Simulation summary

| Compound | Symmetry | Case | Theory | Remark | Result | lab value |
|---|---|---|---|---|---|---|
| PtCoNi2Al4 | P4mm, tetragonal | - | revPBE | - | DOS within ~0.4 eV of E_F 0.442 states/eV per atom; spin polarization near the Fermi level 5.20 %; maximum site-projected spin moment 0.520 μ_B | - |
| Cd3HgCl5Br3 | Cm, monoclinic | two-dimensional crystal, number of layers: 1 | HSE06@PBE | - | calculated E_g (direct) 3.877 eV | - |
| Fe2InSb (100) | P21, monoclinic | 5.0 Å thick film | GGA-PBEsol | - | DOS within ~0.2 eV of E_F 0.884 states/eV per atom; spin polarization near the Fermi level -60.23 %; maximum site-projected spin moment 2.372 μ_B | - |
| SnSi2Ge3 | P3m1, trigonal | - | GGA-PBEsol | - | average volume per atom 23.6 Å^3/atom | - |
| delta-WN (11-20) | - | 7.2 Å thick film | GGA-PBE | - | surface energy γ 1.78 J/m² | - |
| In2GaTe2Se | P3m1, trigonal | - | GGA-PBEsol | - | bulk modulus 50 GPa | - |
| HfSTe | - | sheet | GGA-PBEsol | doubtful | workfunction 4.75 eV | - |
| CoNiSi2 | P21 | (100) surface, 13.4 Å film | GGA-PBE | - | workfunction 4.93 eV | - |
| YSc2N3 | C2/m, monoclinic | C-on-N substitution (CN) (site 3 of 4), site fraction 1/12 | GGA-PBE | - | lattice parameter along the a axis 17.16 angstrom; unit-cell edge length b 3.298 angstrom; c-axis lattice parameter 5.723 angstrom; avg. dopant–NN distance (6 neighbors) 2.366 angstrom; relative change in mean atomic volume 0.855 % | - |
| ThCoSn | P-62m, hexagonal | - | AM05 | doubtful: it includes the strain energy of another functional's geometry | E_f -0.57 eV atom⁻¹ | - |
| SnGeSi (100) | Imm2, orthorhombic | film thickness: 4.1 Å, termination: H | r²SCAN | - | E_vac − E_VBM 5.06 eV | - |
| Ga2AlPAs2 | P3m1, trigonal | Sn-on-As substitution (SnAs) (next to 4 Ga), site fraction 1/8 | GGA-PBE | - | energy of substitution 1.60 eV | - |
| InSbSeTe2 | R3m, rhombohedral | two-dimensional crystal, number of layers: 1 | rev-vdW-DF2 | - | avg. NN distance r_NN 2.945 angstrom; thickness between the outermost atoms 6.854 angstrom; lattice parameter along the a axis 4.200 angstrom | - |
| LuYAl2O6 | Imm2, orthorhombic | neutral Al-site vacancy (VAl), pure-element reservoirs, 40-atom supercell | SevenNet-l3i5 (machine-learned potential) | - | E_f 11.54 eV | - |
| In4GaP3As2 | R3m, rhombohedral | - | MACE-MPA-0 (machine-learned potential) | - | polycrystalline shear modulus in the Voigt-Reuss-Hill approximation 25.61 GPa; polycrystalline Young's modulus (Hill) 67.32 GPa; C11 100.6 GPa; C12 42.73 GPa; C13 36.17 GPa; C33 112.0 GPa | - |
| Li2PtSb | F-43m, cubic | neutral Sb-site vacancy (VSb), pure-element reservoirs, 32-atom supercell | GGA-PBE | - | E_f 1.46 eV | - |
| WGeSi (001) | C2/m, monoclinic | 18.1 Å thick film | GGA-PBEsol | - | DOS within ~0.2 eV of E_F 0.363 states/eV per atom | - |
| Ti2VCN2 (10-10) | P-3m1, trigonal | 5.2 Å thick film | GGA-PBE | doubtful | DOS within ~0.2 eV of E_F 0.731 states/eV per atom | - |
| Ni | - | slab model of the (11-20) surface, thickness: approx. 8 Å | DFT-LDA | - | net spin moment 0.69 Bohr magnetons per atom | - |
| LaSi2NbO8 | I-4m2, tetragonal | - | GGA-PBEsol | - | average volume per atom 11.8 Å^3/atom | - |
| W2SeTe3 | Pm, monoclinic | neutral W-site vacancy (VW) (site 3 of 4), supercell size: 24 atoms | r²SCAN+D3(BJ) | - | DOS within ~0.4 eV of E_F 0.384 states/eV per atom | - |
| K2Sn2O3 | I213 | neutral K vacancy, 28-atom cell, from the pure elements | GGA-PBEsol | - | E_f 2.62 eV | - |
| CdMn3Se4 | P3m1, trigonal | +2.4% biaxial strain in the (0001) plane | GGA-PBE | - | maximum site-projected spin moment 4.395 μ_B | - |
| La3YAl4O12 | Im-3m, cubic | - | MACE-MPA-0+D3(BJ) (machine-learned potential) | - | average volume per atom 10.7 Å^3/atom | - |
| BaAl2B2O7 | R32 | neutral Ba vacancy, 48-atom cell | r²SCAN | - | calculated widest gap in the density of states around E_F 5.218 eV; calculated energy of the lowest unoccupied state relative to the highest occupied state 0.000 eV | undoped BaAl2B2O7 (R32): optical gap = 6.19 eV |
| L12 NbRu3 | Pm-3m | - | GGA-PBEsol | - | DOS within ~0.2 eV of E_F 1.147 states/eV per atom; mean Fermi speed 4.756 10⁵ m/s | - |
| pyrite-type IrO2 (001) | - | 7.3 Å thick film | GGA-PBE | - | DOS within ~0.2 eV of E_F 0.707 states/eV per atom | - |
| wurtzite ZnS (10-10) | - | 6.6 Å thick film | HSE06@PBE | - | E_vac − E_VBM 6.79 eV | ZnS (phase not stated): ionisation energy = 7.5 eV (photothreshold) |
| B2NAs | P1, triclinic | - | r²SCAN+D3(BJ) | - | calculated density 4.321 g/cm³; avg. NN distance r_NN 1.641 angstrom; average distance from As to its 4 nearest neighbors 2.021 angstrom | - |
| Sr4Sb4BiP3 | I4mm, tetragonal | - | LAK | doubtful: it includes the strain energy of another functional's geometry | E_f -0.64 eV atom⁻¹ | - |
| Mg6N2PSb | P4/mmm, tetragonal | - | WC | - | calculated widest gap in the density of states around E_F 1.175 eV; calculated energy of the lowest unoccupied state relative to the highest occupied state 1.175 eV | - |
| Mg3ZnO4 (110) | P4/mmm, tetragonal | 10.6 Å thick film | GGA-PBEsol | - | conduction band minimum below the vacuum level 2.36 eV | - |